Simulation summary

Zn<sub>2</sub>LaAuTe<sub>4</sub> in P2/m, 2 GPa by DFT-r2SCAN (remark: doubtful: the cell's symmetry or starting geometry may have kept it from a lower structure) -> lattice parameter a 7.043 angstrom, b 4.306 angstrom, c 7.393 angstrom, mass per unit volume 7.600 g/cm^3, mean distance to the closest neighbouring atom 2.758 angstrom, minimum first-shell coordination distance d<sub>min</sub> of Zn 2.625 angstrom
brannerite-type ZnV<sub>2</sub>O<sub>6</sub>, (010) in-plane biaxial strain of -3% by DFT-r2SCAN -> lattice parameter a 8.983 angstrom, b 3.572 angstrom, c 6.377 angstrom, mass per unit volume 4.609 g/cm^3, mean distance to the closest neighbouring atom 1.743 angstrom, minimum first-shell coordination distance d<sub>min</sub> of O 1.664 angstrom; vs observed: ZnV2O6 (C2/m): a = 9.245, b = 3.528, c = 6.573 Å (powder XRD, on the paper's own axes); unstrained ZnV2O6 (C2): density 4.38 g/cm³ (single crystal, X-ray density)
InAl<sub>2</sub>P<sub>3</sub> in C2/m, 1.5 GPa by DFT-r2SCAN -> lattice parameter a 13.46 angstrom, b 3.915 angstrom, c 11.26 angstrom, mass per unit volume 3.280 g/cm^3, mean distance to the closest neighbouring atom 2.312 angstrom, minimum first-shell coordination distance d<sub>min</sub> of In 2.543 angstrom
indium gallium aluminum antimonide (InGaAl3Sb5) in No. 8, +1.6% biaxial strain in the (001) plane by DFT-r2SCAN -> lattice parameter a 23.30 angstrom, b 4.488 angstrom, c 6.160 angstrom, mass per unit volume 4.685 g/cm^3, mean distance to the closest neighbouring atom 2.698 angstrom, minimum first-shell coordination distance d<sub>min</sub> of In 2.811 angstrom
La5Sn2O12 in C2/m by DFT-r2SCAN -> lattice parameter a 13.10 angstrom, b 6.215 angstrom, c 7.754 angstrom, mass per unit volume 6.187 g/cm^3, mean distance to the closest neighbouring atom 2.237 angstrom, β angle of the conventional unit cell 107.1 °
InGa7Se5S3 in P3m1, -3% biaxial strain in the (0001) plane by HSE06+D3 -> lattice parameter a 3.617 angstrom, c 33.03 angstrom, mass per unit volume 4.854 g/cm^3, mean distance to the closest neighbouring atom 2.403 angstrom, minimum first-shell coordination distance d<sub>min</sub> of Ga 2.339 angstrom, largest Ga–ligand distance in the first coordination shell 2.616 angstrom
Ir<sub>3</sub>PtCu in R3m, 2.5 GPa by DFT-PBEsol -> lattice parameter a 2.705 angstrom, c 32.51 angstrom, mass per unit volume 20.19 g/cm^3, mean distance to the closest neighbouring atom 2.635 angstrom
RuCo2CuAl4 in I4/mmm by DFT-r2SCAN -> lattice parameter a 3.945 angstrom, c 12.51 angstrom, mass per unit volume 6.659 g/cm^3, mean distance to the closest neighbouring atom 2.455 angstrom, minimum first-shell coordination distance d<sub>min</sub> of Co 2.411 angstrom, largest Co–ligand distance in the first coordination shell 2.491 angstrom
GaAl<sub>2</sub>P<sub>3</sub> in Cc, uniaxial strain ε = +1% along [100] by DFT-HSE06 -> lattice parameter a 6.764 angstrom, b 11.56 angstrom, c 6.702 angstrom, mass per unit volume 2.919 g/cm^3, mean distance to the closest neighbouring atom 2.368 angstrom, minimum first-shell coordination distance d<sub>min</sub> of Al 2.367 angstrom
SnGe<sub>4</sub>Si<sub>7</sub> in P3m1 by DFT-r2SCAN -> lattice parameter a 3.957 angstrom, c 19.48 angstrom, mass per unit volume 3.809 g/cm^3, mean distance to the closest neighbouring atom 2.401 angstrom, minimum first-shell coordination distance d<sub>min</sub> of Sn 2.529 angstrom, largest Sn–ligand distance in the first coordination shell 2.595 angstrom
Sr<sub>3</sub>TiFe<sub>2</sub>O<sub>9</sub> in P4/mmm, uniaxial strain ε = -1.6% along [110] by DFT-r2SCAN -> lattice parameter a 3.841 angstrom, c 11.64 angstrom, mass per unit volume 5.480 g/cm^3, mean distance to the closest neighbouring atom 2.074 angstrom, minimum first-shell coordination distance d<sub>min</sub> of Ti 1.920 angstrom, largest Ti–ligand distance in the first coordination shell 1.975 angstrom
NbW<sub>2</sub>Mo<sub>4</sub> in C2/m, 8 GPa by DFT-r2SCAN -> lattice parameter a 18.10 angstrom, b 4.453 angstrom, c 2.726 angstrom, mass per unit volume 12.83 g/cm^3, mean distance to the closest neighbouring atom 2.703 angstrom, minimum first-shell coordination distance d<sub>min</sub> of Mo 2.689 angstrom
Ba<sub>2</sub>SrTi<sub>3</sub>O<sub>9</sub> in Pm by DFT-PBEsol -> lattice parameter a 3.968 angstrom, b 3.936 angstrom, c 11.90 angstrom, mass per unit volume 5.807 g/cm^3, mean distance to the closest neighbouring atom 2.068 angstrom, β angle of the conventional unit cell 90.14 °
Y<sub>2</sub>CoMnCSi<sub>2</sub> in Cm, uniaxial strain ε = -2% along [001] by DFT-r2SCAN -> lattice parameter a 10.56 angstrom, b 3.941 angstrom, c 6.616 angstrom, mass per unit volume 5.587 g/cm^3, mean distance to the closest neighbouring atom 2.142 angstrom, minimum first-shell coordination distance d<sub>min</sub> of Co 1.826 angstrom
Bi2Si3O9 in P63/m, at 2 GPa by DFT-r2SCAN -> lattice parameter a 6.783 angstrom, c 9.387 angstrom, mass per unit volume 5.738 g/cm^3, mean distance to the closest neighbouring atom 1.691 angstrom, minimum first-shell coordination distance d<sub>min</sub> of O 1.609 angstrom, largest O–ligand distance in the first coordination shell 1.647 angstrom
CaTiPb<sub>2</sub>O<sub>6</sub> in P4mm, (001) in-plane biaxial strain of +1.5% by DFT-r2SCAN -> lattice parameter a 3.964 angstrom, c 8.901 angstrom, mass per unit volume 7.104 g/cm^3, mean distance to the closest neighbouring atom 2.080 angstrom, minimum first-shell coordination distance d<sub>min</sub> of Ti 1.735 angstrom, largest Ti–ligand distance in the first coordination shell 1.735 angstrom
Hf<sub>2</sub>AuAl in I4/mmm by DFT-r2SCAN -> lattice parameter a 4.242 angstrom, c 8.279 angstrom, mass per unit volume 12.95 g/cm^3, mean distance to the closest neighbouring atom 2.963 angstrom
NbW<sub>3</sub>Mo in Fmm2, uniaxial strain ε = +3% along [010] by DFT-r2SCAN -> lattice parameter a 3.166 angstrom, b 4.644 angstrom, c 22.36 angstrom, mass per unit volume 14.96 g/cm^3, mean distance to the closest neighbouring atom 2.719 angstrom, minimum first-shell coordination distance d<sub>min</sub> of Mo 2.698 angstrom
Nb<sub>2</sub>Au<sub>3</sub> in I4/mmm by DFT-r2SCAN -> lattice parameter a 2.902 angstrom, c 20.69 angstrom, mass per unit volume 14.80 g/cm^3, mean distance to the closest neighbouring atom 2.879 angstrom
La2Pt2Pd4B in I4/mmm, +2% biaxial strain in the (001) plane by DFT-r2SCAN -> lattice parameter a 6.190 angstrom, c 8.366 angstrom, mass per unit volume 11.44 g/cm^3, mean distance to the closest neighbouring atom 2.383 angstrom, minimum first-shell coordination distance d<sub>min</sub> of La 3.029 angstrom, largest La–ligand distance in the first coordination shell 3.095 angstrom
beta-TeO<sub>2</sub> in Pbca by HSE06+D3 -> lattice parameter a 5.464 angstrom, b 5.591 angstrom, c 12.34 angstrom, mass per unit volume 5.626 g/cm^3, mean distance to the closest neighbouring atom 1.892 angstrom, minimum first-shell coordination distance d<sub>min</sub> of Te 1.889 angstrom; vs observed: a = 5.464, b = 5.607, c = 12.035 Å (diffraction, on the paper's own axes), density 5.9 g/cm³ (orthorhombic, 298 K)
WMo<sub>2</sub> in P-1, 10 GPa by DFT-r2SCAN -> lattice parameter a 2.709 angstrom, b 5.189 angstrom, c 6.811 angstrom, mass per unit volume 13.60 g/cm^3, mean distance to the closest neighbouring atom 2.705 angstrom, minimum first-shell coordination distance d<sub>min</sub> of Mo 2.704 angstrom
Si2HCl5 in P21/c, at 0.5 GPa by r²SCAN+D3(BJ) -> lattice parameter a 7.047 angstrom, b 12.21 angstrom, c 9.585 angstrom, mass per unit volume 1.973 g/cm^3, mean distance to the closest neighbouring atom 1.896 angstrom, minimum first-shell coordination distance d<sub>min</sub> of Cl 2.034 angstrom
MgZnSn<sub>2</sub>P<sub>4</sub>O<sub>16</sub> in C2/m by DFT-r2SCAN -> lattice parameter a 15.11 angstrom, b 5.275 angstrom, c 7.913 angstrom, mass per unit volume 4.274 g/cm^3, mean distance to the closest neighbouring atom 1.602 angstrom, β angle of the conventional unit cell 119.4 °
HfTiVTe<sub>6</sub> in P3m1, (0001) in-plane biaxial strain of -0.8% by r²SCAN+D3(BJ) -> lattice parameter a 3.796 angstrom, c 19.73 angstrom, mass per unit volume 7.034 g/cm^3, mean distance to the closest neighbouring atom 2.780 angstrom, minimum first-shell coordination distance d<sub>min</sub> of Te 2.726 angstrom, largest Te–ligand distance in the first coordination shell 2.849 angstrom
Ag<sub>2</sub>SnSiTe<sub>4</sub> in P1 by DFT-PBEsol -> lattice parameter a 6.868 angstrom, b 7.033 angstrom, c 9.907 angstrom, mass per unit volume 6.066 g/cm^3, mean distance to the closest neighbouring atom 2.626 angstrom, minimum first-shell coordination distance d<sub>min</sub> of Te 2.476 angstrom
ordered WS<sub>0.75</sub>Se<sub>1.25</sub> in Pm by r²SCAN+D3(BJ) -> lattice parameter a 5.626 angstrom, b 3.249 angstrom, c 12.83 angstrom, mass per unit volume 8.684 g/cm^3, mean distance to the closest neighbouring atom 2.458 angstrom, β angle of the conventional unit cell 90.02 °
Cd<sub>5</sub>Hg<sub>2</sub>Te<sub>7</sub> in R3m, (0001) in-plane biaxial strain of +1.5% by DFT-r2SCAN -> lattice parameter a 4.714 angstrom, c 78.54 angstrom, mass per unit volume 6.119 g/cm^3, mean distance to the closest neighbouring atom 2.849 angstrom, minimum first-shell coordination distance d<sub>min</sub> of Cd 2.843 angstrom, largest Cd–ligand distance in the first coordination shell 2.864 angstrom
C4N5S3 in P-1, at 1.5 GPa by r²SCAN+D3(BJ) -> lattice parameter a 4.041 angstrom, b 8.225 angstrom, c 9.684 angstrom, mass per unit volume 2.357 g/cm^3, mean distance to the closest neighbouring atom 1.426 angstrom, minimum first-shell coordination distance d<sub>min</sub> of S 1.617 angstrom; vs observed: C4N5S3 (P-1): a = 4.446, b = 8.407, c = 9.671 Å (single crystal, 293 K, single-crystal X-ray diffraction, on the paper's own axes)
CaCoS<sub>2</sub>O<sub>8</sub> in C2/m, magnetic configuration: parallel by DFT-PBEsol -> lattice parameter a 7.978 angstrom, b 5.236 angstrom, c 7.020 angstrom, mass per unit volume 3.302 g/cm^3, mean distance to the closest neighbouring atom 1.595 angstrom
Ag in Im-3m, at 2.5 GPa by DFT-r2SCAN -> lattice parameter a 3.242 angstrom, mass per unit volume 10.51 g/cm^3, mean distance to the closest neighbouring atom 2.808 angstrom, minimum first-shell coordination distance d<sub>min</sub> of Ag 2.808 angstrom, largest Ag–ligand distance in the first coordination shell 2.808 angstrom, volumetric strain -2.303 %; vs observed: Ag (Fm-3m) at ambient pressure: density 10.5 g/cm³ (pure)
Hg3STe2 in C2, C2 order with 38% unlike pairs by DFT-HSE06 -> lattice parameter a 7.818 angstrom, b 4.847 angstrom, c 10.16 angstrom, mass per unit volume 7.690 g/cm^3, mean distance to the closest neighbouring atom 2.531 angstrom